DFT results

Task: estimate the HSEsol result for a neutral O interstitial in HfTi3VN5 [Cm] (30-atom cell).
Answer: DOS near E$_{F}$ (about ±0.4 eV) 0.249 states/eV per atom

Task: estimate the PBEsol+DMFT result for substitutional Sn on the In site (Sn$_\text{In}$) in CsCl-type RhIn [Pm$\bar{3}$m] (1 in 16).
Answer: largest long-lived d-shell local moment in the paramagnetic state 0.106 μB and largest instantaneous d-shell magnetic moment 1.141 μB

Q: What does HSE03 give for the (100) face of BaSe$_{2}$S [P$\bar{4}$2$_{1}$m] (7.1 Å film)?
A: The calculated E$_{g}$ is 2.02 eV.

Q: What does SOGGA give for the (110) surface of RbKCdO2 [I4mm] (5.6 Å film)?
A: The EA is 2.01 eV.

Q: What does HSE06 give for the (110) face of HfTiTe$_{4}$ [Imma] (8.3 Å film)?
A: The E$_{vac}$ − E$_{VBM}$ is 5.31 eV.

Task: estimate the PBEsol result for the (110) surface of Ag3Cu [P4/mmm] (8.0 Å film).
Answer: surface formation energy 1.22 J/m^2

Task: estimate the LDA result for the (11$\bar{2}$0) face of LaNi$_{2}$Ga [R$\bar{3}$m] (12.4 Å film).
Answer: DOS near E$_{F}$ (about ±0.2 eV) 0.732 states/eV per atom

Task: estimate the PBEsol+DMFT result for B substituting for Zn (4-fold site) in tetragonal Zn2TiO4 (1 in 8).
Answer: largest long-lived d-shell local moment in the paramagnetic state 0.117 μB and largest instantaneous d-shell magnetic moment 1.171 μB

Task: estimate the PET-OMat-S (machine-learned potential) result for Pd$_{3}$Ni [I4/mmm].
Answer: Hill-averaged shear modulus G$_{H}$ 47.44 GPa, E$_{Hill}$ 129.4 GPa, second-order elastic constant C$_{11}$ 184.3 GPa, second-order elastic constant C$_{12}$ 149.5 GPa, second-order elastic constant C$_{13}$ 139.2 GPa and second-order elastic constant C$_{33}$ 195.9 GPa

Task: estimate the HSE06 result for the (100) face of GeO$_{2}$ [Pnma] (9.7 Å film).
Answer: EA 3.57 eV

Task: estimate the r2SCAN result for substitutional Pb on the Sb site (Pb$_\text{Sb}$) (site 4 of 4) in Sb$_{4}$Te$_{3}$ [C2/m] (1 in 24).
Answer: calculated energy separation between the highest filled and lowest empty states 0.000 eV

Q: What does optPBE-vdW give for TaVW$_{4}$Mo$_{2}$ [P$\bar{4}$m2]?
A: The DOS near E$_{F}$ (about ±0.4 eV) is 0.470 states/eV per atom.

Q: What does HSE06 give for La6Rh10Pt2Ga3As9 [C2] (close pair)?
A: The DOS near E$_{F}$ (about ±0.4 eV) is 0.451 states/eV per atom.

Task: estimate the PBE0 result for substitutional S on the O site (S$_\text{O}$) in delafossite AgAlO$_{2}$ [R$\bar{3}$m] (1 in 26) (remark: doubtful: the cell isn't fully relaxed).
Answer: calculated largest E$_{g}$ near the Fermi energy 3.429 eV and calculated energy separation between the highest filled and lowest empty states 3.429 eV
Measurements on undoped AgAlO2 (3-layer polytype, R-3m) find a band gap of 3.2 eV (powder, diffuse reflectance).

Q: What does PBEsol give for K$_{2}$LiAlP$_{2}$ [Ibam]?
A: The hole effective mass (harmonic mean over directions) is 1.968 m_0, the Hill-averaged shear modulus G$_{H}$ is 20.85 GPa, the E$_{Hill}$ is 50.98 GPa, the isotropic Poisson ratio (VRH) is 0.223, the polycrystalline longitudinal sound velocity is 5.230 km/s and the transverse wave speed c$_{T}$ in a polycrystalline solid is 3.123 km/s.

Task: estimate the PBEsol result for a neutral Pd vacancy defect (Vac$_\text{Pd}$) (site 1 of 4) in HfPd$_{9}$Sn$_{2}$ [P4/mmm] (24-atom cell, from the pure elements).
Answer: formation energy 2.35 eV

Q: What does PBEsol give for RbNaTlBi [R3m]?
A: The bulk modulus B$_{0}$ is 14 GPa.

Q: What does r2SCAN give for substitutional Fe on the Cu site (Fe$_\text{Cu}$) in La$_{2}$Cu$_{2}$O$_{5}$ [Pbam] (1 in 8)?
A: The ΔE$_{sub}$ is -2.04 eV.

Task: estimate the r2SCAN result for a neutral In self-interstitial (In$_\text{i}$) in In$_{5}$Ga$_{2}$P$_{3}$Sb$_{4}$ [Cm] (42-atom cell) (remark: doubtful).
Answer: total spin moment m$_{s}$ of the cell 0.000 μB and largest atomic spin magnetic moment 0.000 μB

Q: What does r2SCAN+SOC give for the (110) surface of LaN2 [Fm-3m] (8.1 Å film)?
A: The DOS near E$_{F}$ (about ±0.2 eV) is 0.635 states/eV per atom.

Q: What does OFR2 give for substitutional Ag on the Cu site (Ag$_\text{Cu}$) in chalcopyrite CuAlTe$_{2}$ (1 in 8)?
A: The calculated largest E$_{g}$ near the Fermi energy is 1.277 eV and the calculated energy separation between the highest filled and lowest empty states is 1.277 eV.
When undoped CuAlTe2 (I-42d) is measured, the band gap is 2.06 eV.

Q: What does PBEsol give for substitutional Cu on the Pt site (Cu$_\text{Pt}$) (next to 4 Mg and 8 Pt) in MgPt$_{6}$Ga [P4/mmm] (1 in 24)?
A: The DOS near E$_{F}$ (about ±0.4 eV) is 0.648 states/eV per atom.

Q: What does r2SCAN+SOC give for the (11$\bar{2}$0) face of CaPtAs [P$\bar{6}$m2] (4.2 Å film) (remark: doubtful: it includes the strain energy of another functional's geometry)?
A: The surface formation energy is 0.90 J/m^2.

Task: estimate the PBEsol+DMFT result for Cr$_{2}$ZnN [Cmcm].
Answer: largest long-lived d-shell local moment in the paramagnetic state 0.866 μB, largest instantaneous d-shell magnetic moment 2.233 μB and quasiparticle mass renormalisation 1.963

Task: estimate the PBEsol result for a (11-20) film of CdInPSe (about 8 Å thick (on the ordered crystal's own axes)).
Answer: a-axis length 7.284 Å, lattice parameter b 7.372 Å, mean nearest-neighbour distance 2.529 Å and height difference Δz between the highest and lowest atoms 6.794 Å

Task: estimate the PBEsol result for the (11-20) surface of Co3PtPd [R3m] (5.3 Å film).
Answer: calculated E$_{g}$ 0.00 eV

Task: estimate the vdW-DF3-opt2 result for the (311) face of L12 AuCu$_{3}$ (5.6 Å film).
Answer: work function Φ 5.02 eV

Q: What does MS-B86bl give for RbHSeO$_{4}$ [P1]?
A: The calculated largest E$_{g}$ near the Fermi energy is 4.729 eV and the calculated energy separation between the highest filled and lowest empty states is 4.729 eV.

Task: estimate the r2SCAN result for KRb3AuBr2Cl [Pm] (remark: doubtful).
Answer: hole effective mass (harmonic mean over directions) 3.432 m_0

Task: estimate the MACE-MPA-0 (machine-learned potential) result for a neutral Ta vacancy in TaPtTe5 [P21/m] (28-atom cell, from the pure elements) (remark: doubtful: it includes the strain energy of another functional's geometry).
Answer: formation energy 3.09 eV

Q: What does r2SCAN give for the (010) face of VWGeSi$_{3}$ [Amm2] (6.8 Å film) (remark: doubtful: the cells may be in different spin or electronic states, so their differences needn't come from the stated change)?
A: The DOS near E$_{F}$ (about ±0.2 eV) is 0.409 states/eV per atom.

Q: What does r2SCAN give for Bi substituting for Pt (next to 1 S, 2 Se and 3 Te) in Pt2S2SeTe [Cm] (1 in 12) (remark: doubtful: it includes the strain energy of another functional's geometry)?
A: The ΔE$_{sub}$ is 1.53 eV.